rhombohedral ordered AlP₀.₇₅As₀.₂₅ (space group R3m, no. 160), sulfur dopant on an arsenic site (SAs), substituted fraction x = 1/4 by PBEsol → energy of substitution -0.23 eV
monoclinic YGaAl₆N₈ (yttrium gallium aluminum nitride) (space group Pm, no. 6), neutral missing nitrogen atom (VN) (site 7 of 8), 32 atoms/cell by PBEsol → average nearest-neighbor outward relaxation at the defect site -0.052 Å, maximum host-atom displacement Δr_max 0.105 Å
orthorhombic Hf₄Zr₃Sn intermetallic (space group Pmm2, no. 25), neutral missing zirconium atom (VZr) (site 1 of 3), 32 atoms/cell by PBEsol → average nearest-neighbor outward relaxation at the defect site -0.032 Å, maximum host-atom displacement Δr_max 0.124 Å
orthorhombic CdAsP (space group I2₁2₁2₁, no. 24) by PET-OMat-S+D3(BJ) (machine-learned potential) → B_0 42 GPa
tetragonal LiPt₆Zn intermetallic (space group P4/mmm, no. 123), neutral interstitial boron atom (Bᵢ), relative to the pure elements, supercell of 32 atoms by MACE-MPA-0 (machine-learned potential) → defect formation enthalpy ΔH_f 0.21 eV
tetragonal ordered Ge₀.₅Si₀.₅O₂ (110) (space group I4₁md, no. 109), 6.5 Å slab by PBEsol → nearest-neighbor distance averaged over all atoms 1.773 Å, slab thickness between the outermost nuclei 6.217 Å, smallest interatomic separation 1.711 Å
trigonal zinc silicon nitride (11-20) (space group P3m1, no. 156), 4.6 Å slab by MACE-MPA-0 (machine-learned potential) → surface energy γ 1.25 J/m2
orthorhombic titanium orthosilicate (space group Pmn2₁, no. 31) by SevenNet-l3i5 (machine-learned potential) (remark: without LO-TO splitting) → highest Γ-point phonon frequency 857 cm^-1
monoclinic Ba₄Ge₂Se₄Te₃S (space group Pm, no. 6) by PBEsol → formation energy from the elements -1.27 eV/atom
rhombohedral Ti₂Te₂P (space group R-3m, no. 166), 2D sheet, layer number N = 1 by r2SCAN+rVV10 → calculated band-gap energy 0.00 eV [experimental value: bulk Ti2Te2P (rhombohedral tetradymite type, R-3m): band gap = 0 eV (metallic, no gap)]
NiCu5 (space group C2/m), (100) surface, 4.1 Å film by r2SCAN (remark: doubtful) → vacuum work function 4.84 eV
GaNb4Se8 (space group F-43m) by LDA (remark: doubtful) → near-Fermi-level density of states (DOS, window half-width ≈ 0.4 eV) 0.471 states/eV per atom
TiCrAlC (space group P-3m1), (10-10) surface, 7.7 Å film by r2SCAN (remark: doubtful) → near-Fermi-level density of states (DOS, window half-width ≈ 0.2 eV) 0.918 states/eV per atom
beta-stannous telluride (001), 15.7 Å slab by HSEsol → VBM depth below vacuum 4.30 eV
orthorhombic ordered Zr₀.₅Ti₀.₅Si (space group Pmn2₁, no. 31) by SevenNet-l3i5 (machine-learned potential) → atomic volume 16.5 Å³/atom
monoclinic TaWS₄ (tantalum tungsten sulfide) (space group Cm, no. 8), 2D sheet, thickness of 3 layers by PBE+D3(BJ) → cleavage energy 0.62 J/m2
Pb5S3SeTe (space group R3m), (11-20) surface, 4.3 Å film by HSEsol → E_vac − E_CBM 3.06 eV
Zn2CdO3 (space group Cmc21), (100) surface, 15.4 Å film by PBE → VBM depth below vacuum 6.26 eV
tetragonal gallium(III) antimonide (space group I-4m2, no. 119) by PBE → near-Fermi-level density of states (DOS, window half-width ≈ 0.4 eV) 0.432 states/eV per atom
triclinic Na₇Al₃O₈ (sodium aluminum oxide) (space group P-1, no. 2), neutral missing aluminum atom (VAl) (site 3 of 3), 36 atoms/cell by LDA → calculated largest energy gap near the Fermi level 2.531 eV, calculated occupied-unoccupied gap 0.069 eV
rhombohedral TaNb₂N₃ (tantalum niobium nitride) (space group R32, no. 155), neutral missing tantalum atom (VTa), 24-atom supercell at -1% (0001) epitaxial strain by HSE06 → calculated occupied-unoccupied gap 0.000 eV
SrNi2As2 (space group I4/mmm), neutral As vacancy, under +3% of biaxial strain in the (001) plane (on the ordered crystal's own axes), 25-atom cell by PBE → average nearest-neighbor outward relaxation at the defect site 0.591 Å, maximum host-atom displacement Δr_max 0.599 Å
monoclinic NbMoS₄ (niobium molybdenum sulfide) (space group Cm, no. 8), bismuth dopant on a sulfur site (BiS) (site 1 of 4), substituted fraction x = 1/24 by r2SCAN+rVV10 → energy of substitution 2.05 eV
orthorhombic ditantalum pentoxide (010) (space group Cmmm, no. 65), 13.0 Å slab by HSE06@PBE → E_vac − E_CBM 4.03 eV [experimental value: Ta2O5 (phase not stated): electron affinity = 3.3 eV]